{"formula": "barium sulfide (BaS₃)", "sg": "#113", "xc": "HSE06", "computed smallest direct gap [eV]": 2.531, "expt.": "BaS3 (P-421m): optical gap 2.6 eV (give or take 0.1, at room temperature, from a Tauc plot of transmittance, on a polycrystalline film)"}